Compound & Space group & Case & lab value & Method & Remark & Result \\
\hline
AgCuAl2Se4 & I-42m & (100) surface, 14.0 Å film & - & DFT-LDA & doubtful: it includes the strain energy of another functional's geometry & surface energy 1.08 J m-2 \\
monoclinic TiCoSi(010) surface & P2₁/m & 3.6 Å film & - & GGA-PBEsol & - & mean nearest-neighbour (NN) spacing 2.275 Å; separation of the film's two opposite outermost atomic planes 2.636 Å; separation of the closest pair of atoms 2.193 Å \\
rhombohedral BaPd₂Au & R3̄m & - & - & HSE06 hybrid DFT & - & D(E) averaged from about 0.2 eV below to about 0.2 eV above E_F 0.260 states/eV per atom; average Fermi velocity 10.53 10⁵ m/s \\
tetragonal Ti₄VGa₅ & P4/mmm & - & - & GGA-PBEsol & - & D(E) averaged from about 0.2 eV below to about 0.2 eV above E_F 0.669 states/eV per atom; Hill shear modulus 76.77 GPa; VRH Young's modulus 193.9 GPa; C11 232.1 GPa; C12 70.16 GPa; C13 103.4 GPa \\
monoclinic ordered GaP₀.₅Sb₀.₅(010) surface & C2/m & 7.3 Å film & - & OFR2 & - & work function φ 4.53 eV \\
monoclinic ordered Ta₀.₅Nb₀.₅P & Pc & oxygen substitutional on phosphorus (next to 1 Nb and 5 Ta), 1 in 16 & - & HSE06 hybrid DFT & - & substitution energy 0.46 eV \\
orthorhombic Ni₅GeAs₂(001) surface & Immm & 11.2 Å film & - & GGA-PBEsol & - & D(E) averaged from about 0.2 eV below to about 0.2 eV above E_F 0.608 states/eV per atom \\
monoclinic CsCd₄P₂Bi & C2/m & - & - & GGA-PBEsol & - & D(E) averaged from about 0.4 eV below to about 0.4 eV above E_F 0.146 states/eV per atom \\
BaPtIn2 & Cmcm & (110) surface, 8.4 Å film & - & r2SCAN meta-GGA & - & work function φ 3.49 eV \\
cubic Cs₂PdH₆ & Fm3̄m & - & - & HSE06 hybrid DFT & - & formation energy per atom -0.27 eV per atom \\
tetragonal Ga₂Sn₂Bi & I4/mmm & neutral missing bismuth atom, 25-atom cell, from the pure elements & - & DFT-LDA & doubtful: it includes the strain energy of another functional's geometry & E_form 0.42 eV \\
cubic TaNi₇ & Fm3̄m & - & - & GGA-PBEsol & doubtful: two programs disagree under PBEsol & D(E) averaged from about 0.4 eV below to about 0.4 eV above E_F 1.304 states/eV per atom; spin polarisation near the Fermi level -10.14 % \\
Rb2PdSSe & Imm2 & (100) surface, 3.7 Å film & - & r2SCAN meta-GGA & - & surface energy 0.56 J m-2 \\
cubic Ca₃Ni₄In₄(001) surface & I4̄3m & 11.5 Å film & - & r2SCAN meta-GGA & - & mean nearest-neighbour (NN) spacing 2.668 Å; separation of the film's two opposite outermost atomic planes 11.05 Å; separation of the closest pair of atoms 2.436 Å \\
hexagonal MgTa₃B₈ & P6/mmm & silver substitutional on magnesium, 1 in 4 & - & rev-vdW-DF2 & doubtful: it includes the strain energy of another functional's geometry & substitution energy 2.52 eV \\
tetragonal Rb(001) surface & I4/mmm & 10.7 Å film & bulk Rb (Im-3m): band gap = 0 eV (a metal, no gap) & r2SCAN meta-GGA & - & calculated electronic band gap 0.00 eV \\
D0c Pt₃Al & - & palladium substitutional on aluminum, 12.5% Pd & - & r2SCAN+SOC & - & D(E) averaged from about 0.4 eV below to about 0.4 eV above E_F 0.718 states/eV per atom \\
ilmenite-type LiNbO3 & R-3 & - & LiNbO3 (hexagonal, R3c): formation enthalpy = -1365.2 kJ/mol (298 K) & GGA-PBEsol & - & formation energy per atom -2.65 eV per atom \\
triclinic AgAu₃Hg₂O₈ & P1̄ & - & - & HSE12 & doubtful: it includes the strain energy of another functional's geometry & excess enthalpy over a mechanical mixture of I41/a Ag₂HgO₄ and I41/a Au₂HgO₄ -2.399 meV per atom \\
hexagonal SrPtAs(112̄0) surface & P6̄m2 & 4.3 Å film & - & HSEsol & - & work function φ 3.81 eV \\
rhombohedral HgGaSbTe(112̄0) surface & R3m & 4.4 Å film & - & r2SCAN meta-GGA & - & mean nearest-neighbour (NN) spacing 2.640 Å; separation of the film's two opposite outermost atomic planes 2.772 Å; separation of the closest pair of atoms 2.603 Å \\
L12 FePd3 & Pm-3m & Bi substituting for Fe, 1 in 8 & - & GGA-PBEsol & doubtful & substitution energy -0.36 eV \\
rhombohedral Ba₂AuP & R3̄m & - & - & MACE-MPA-0 (machine-learned potential) & - & Hill shear modulus 9.12 GPa; VRH Young's modulus 24.26 GPa; C11 41.16 GPa; C12 17.39 GPa; C13 17.80 GPa; C33 28.44 GPa \\
EuPd3 & Pm-3m & - & - & HSE06 hybrid DFT & - & calculated electronic band gap 0.00 eV \\